Simulation summary

tetragonal NaLaOS (P4/nmm) / PBE+D3(BJ) (remark: doubtful; without LO-TO splitting) / maximum zone-center phonon frequency (no LO-TO splitting): 561 cm^-1
In3AlAs3Bi (Amm2) / PW91 (remark: without LO-TO splitting) / maximum zone-center phonon frequency (no LO-TO splitting): 286 cm^-1
orthorhombic hafnium silicate (Cmmm), (001) biaxial strain, ε = +2.4% / GGA-PBE (remark: without LO-TO splitting) / maximum zone-center phonon frequency (no LO-TO splitting): 782 cm^-1; vs measured: unstrained HfSiO4 (I41/amd): highest zone-centre phonon 1022 cm⁻¹ (powder, Raman spectroscopy)
PbSn3Ge4 (Amm2) / GFN1-xTB (tight binding) (remark: without LO-TO splitting) / maximum zone-center phonon frequency (no LO-TO splitting): 219 cm^-1
CsBiF6 (R-3) / LDA (remark: without LO-TO splitting) / maximum zone-center phonon frequency (no LO-TO splitting): 545 cm^-1
Y2PtZn (P4/mmm), +1% biaxial strain in the (001) plane, other dimensions held / SevenNet-l3i5 (machine-learned potential) (remark: without LO-TO splitting) / maximum zone-center phonon frequency (no LO-TO splitting): 170 cm^-1
rhombohedral Al2YLaO6 (R32) / SevenNet-0+D3(BJ) (machine-learned potential) (remark: without LO-TO splitting) / maximum zone-center phonon frequency (no LO-TO splitting): 752 cm^-1
rhombohedral ordered Mg0.5Hg0.5Se (R3m) / LDA (remark: without LO-TO splitting) / maximum zone-center phonon frequency (no LO-TO splitting): 279 cm^-1
famatinite Ga0.75Al0.25As, (100) biaxial strain, ε = +1% / GGA-PBEsol (remark: without LO-TO splitting) / maximum zone-center phonon frequency (no LO-TO splitting): 351 cm^-1
spinel cadmium aluminate, +1.6% [001] uniaxial strain / GGA-PBEsol (remark: without LO-TO splitting) / maximum zone-center phonon frequency (no LO-TO splitting): 760 cm^-1
SnSi5 (P3m1) / GGA-PBEsol (remark: without LO-TO splitting) / maximum zone-center phonon frequency (no LO-TO splitting): 482 cm^-1
orthorhombic NiZrSi2 (Pmn2_1) / MACE-MPA-0 (machine-learned potential) (remark: without LO-TO splitting) / maximum zone-center phonon frequency (no LO-TO splitting): 373 cm^-1